Calculated properties

Calculations on an ultrathin sheet of Cl2 Fe1 Ga1 O2 (fixed FeAlO2Cl2 cell) with GGA-PBEsol (remark: doubtful) yield a workfunction of 6.3 eV. Calculations on an ultrathin sheet of Re1 S3 Se1 W1 with rev-vdW-DF2 yield a calculated band-gap energy of 0.0 eV. With PBEsol+D3(BJ), we obtain for a sheet of BiSbS3 (+6% biaxial strain in its plane) (remark: doubtful) a valence band maximum below the vacuum level of 6.2 eV. With WC, we obtain for an ultrathin sheet of chromium antimony trisulfide (+2.4% in-plane biaxial strain) a total magnetic moment per atom of 0.6 μ_B/atom. Calculations on CuTlSe2 (I-42d) (-1.5% biaxial strain in the (110) plane) with PBE+D3(BJ) yield a calculated band-gap energy of 0.0 eV. With GGA-PBEsol, we obtain for rhombohedral Co1 Fe1 Si4 (R-3m) (+2.4% (0001) biaxial strain) (remark: doubtful) a strain energy of 12.05 meV per atom. Calculations on an ultrathin sheet of Cl4 Cu1 Mg1 with GGA-PBE yield a DOS within ~0.2 eV of EF of 0.607 states/eV per atom, a spin polarisation near the Fermi level of -98.64 % and a max. atomic spin moment ms of 0.530 μB. With WC, we obtain for monoclinic Ge1 In2 O7 Sn1 (Cm) a calculated Eg^dir of 1.430 eV. Calculations on monoclinic In1 N4 Sc1 Y2 (P2/m) with r²SCAN yield an average volume per atom of 13 A^3/atom. Calculations on SiPb (P63/mmc) with GGA-PBE yield a calculated density of 7.629 g/cm3, a ⟨dNN⟩ of 2.962 Å, an a-axis lattice constant of 3.967 Å, a unit-cell parameter c of 7.515 Å and a minimum nearest-neighbour distance for Pb of 2.962 Å. With GGA-PBEsol, we obtain for HfZrO4 (Pmmn) (-3% biaxial strain in the (001) plane) (remark: doubtful) a directionally averaged hole effective mass (harmonic mean) of 1.096 m_0. With GGA-PBEsol, we obtain for trigonal Ag1 Al1 Cu1 (P3m1) (remark: without LO-TO splitting) a highest Γ-point phonon frequency of 295 cm-1. Calculations on L12 PdFe3 with MACE-MPA-0 (machine-learned potential) yield a frequency of the lowest Γ-point optical mode (negative values denote imaginary frequencies) of 125.5 cm-1. Calculations on zinc-blende cadmium selenide (F-43m) (fixed HgSe cell) with HSE06 yield a calculated Eg^dir of 1.106 eV. Experiment gives unstrained CdSe (zincblende, F-43m) a band gap of 1.7 eV (300 K). With GGA-PBE, we obtain for trigonal Mg4 S2 Se1 Te1 (P3m1) (-3% (0001) biaxial strain) an a-axis lattice constant of 4.089 Å, a unit-cell parameter c of 14.13 Å, a calculated density of 2.986 g/cm3, a ⟨dNN⟩ of 2.507 Å, a shortest Te–neighbor distance in the first coordination shell of 2.695 Å and a longest Te–X distance (X = first-shell neighbor) of 2.792 Å. With GGA-PBE, we obtain for SrCaNb2O6 (P4/mmm) an average volume per atom of 13 A^3/atom. Calculations on W2O3Se3 (Cmm2) (at 2 GPa) with PBE+D3(BJ) yield an average volume per atom of 23 A^3/atom. With RPBE, we obtain for ReNbTe4 (P3m1) (at 6 GPa) a DOS within ~0.2 eV of EF of 0.560 states/eV per atom. With PET-OMAD-S (machine-learned potential), we obtain for Mg2Zn3Se2Te3 (R3m) (remark: without LO-TO splitting) a highest Γ-point phonon frequency of 312 cm-1. Calculations on LiF (Fm-3m) (-0.5% uniaxial strain along [001]) with MACE-MPA-0 (machine-learned potential) yield an average volume per atom of 9 A^3/atom. When unstrained LiF (Fm-3m) is measured, the volume is 8.17 Å³/atom (diffraction). With GGA-PBEsol, we obtain for Cd5In3 (P3m1) a calculated band-gap energy of 0.0 eV. With GFN1-xTB (tight binding), we obtain for trigonal C1 Si5 (P3m1) a C44 of 45.35 GPa, a ν_VRH of 0.293, a Vickers hardness (empirical model) of 6.674 GPa, an isotropic aggregate VP of 8.091 km/s, a transverse sound velocity vt of the polycrystalline aggregate of 4.379 km/s and a Debye temperature (elastic) of 552.1 K. With GGA-PBE, we obtain for rhombohedral As3 Ga7 N3 Sb1 (R3m) a formation enthalpy of 0.0 eV atom⁻¹. With GGA-PBEsol, we obtain for tetragonal Al5 Cu1 Nb1 Ti1 (P4/mmm) (-2% (001) biaxial strain) a calculated band-gap energy of 0.0 eV. Calculations on rhombohedral zinc germanium nitride (R3m) (+1.6% biaxial (0001) strain at constant perpendicular cell length) with LDA yield a calculated band-gap energy of 0.0 eV. In experiments on unstrained ZnGeN2 (Pna21), the band gap is 3.3 eV (approximate value). Calculations on orthorhombic cesium strontium bromide (Pnma) with r2SCAN+D3(BJ) (remark: doubtful) yield a directionally averaged hole effective mass (harmonic mean) of 4.342 m_0. With LDA (VWN), we obtain for Heusler MnPd2Sb (Fm-3m) (uniaxial strain ∥ [001]: -0.8%) a total magnetic moment per atom of 1.1 μ_B/atom. In the lab, unstrained MnPd2Sb (Fm-3m) shows a saturation moment per atom of 1.1 μB (powder). Calculations on monoclinic ordered Ga0.625Al0.375N (Cm) (uniaxial strain ∥ [001]: +0.75%) with GGA-PBEsol yield a directionally averaged hole effective mass (harmonic mean) of 0.548 m_0, a strain energy of 0.546 meV per atom and a stress along the uniaxial loading direction (positive for tension) of 2.231 GPa. Calculations on Ruddlesden–Popper Na2La2Ti3O10 (+1.5% (001) biaxial strain) with GGA-PBEsol yield a strain energy of 4.216 meV per atom and a half-trace of the in-plane stress tensor (compression negative) of 3.815 GPa. Calculations on Si4CGe3 (Amm2) (+1% uniaxial strain along [010], other dimensions held) with LDA yield a calculated band-gap energy of 0.0 eV. With GGA-PBE, we obtain for WCrO4 (Cmmm) (remark: doubtful: the cell's symmetry or starting geometry may have kept it from a lower structure) an average volume per atom of 11 A^3/atom. Calculations on CaCu5-type YNi5 (+3% biaxial (0001) strain at constant perpendicular cell length) with GGA-PBEsol yield a ⟨dNN⟩ of 2.491 Å, a shortest Y–neighbor distance in the first coordination shell of 2.860 Å and a longest Y–X distance (X = first-shell neighbor) of 3.151 Å.